Simulation summary

Mg6As (Pmmn, #59) by DFT-r2SCAN -> volume per atom 23.0 Å^3/atom
SrScO (Cmcm) by DFT-r2SCAN -> volume per atom 26.6 Å^3/atom
Nb5FeO14 (P-1, #2) by DFT-HSE06 -> volume per atom 13.3 Å^3/atom
molybdenum mononitride (P2_12_12, #18), no spin by DFT-r2SCAN -> volume per atom 11.1 Å^3/atom [observed: MoN (P63mc): volume = 10.01 Å³/atom (diffraction)]
La2Sr3Sb4 (P4_12_12, #92) by DFT-r2SCAN -> volume per atom 35.2 Å^3/atom
HgTeS3 (P2_1, #4) by DFT-r2SCAN -> volume per atom 27.4 Å^3/atom
calcium ferrite-type CaAl2O4 by DFT-r2SCAN -> volume per atom 9.4 Å^3/atom [observed: CaAl2O4 (P21/c): volume = 12.76 Å³/atom (diffraction)]
NbV2S (Cmcm) by DFT-r2SCAN -> volume per atom 13.7 Å^3/atom
Al2C (R-3) by DFT-r2SCAN -> volume per atom 12.9 Å^3/atom
ZnLaS3 (P2_1/c, #14), no spin by r²SCAN+rVV10 -> volume per atom 21.1 Å^3/atom
rock salt chromium(II) selenide (Fm-3m, #225) by DFT-r2SCAN -> volume per atom 18.8 Å^3/atom [observed: CrSe (P63/mmc): volume = 17.69 Å³/atom (diffraction)]
Sc4As2S3 (C2/m, #12) by r²SCAN+rVV10 -> volume per atom 20.8 Å^3/atom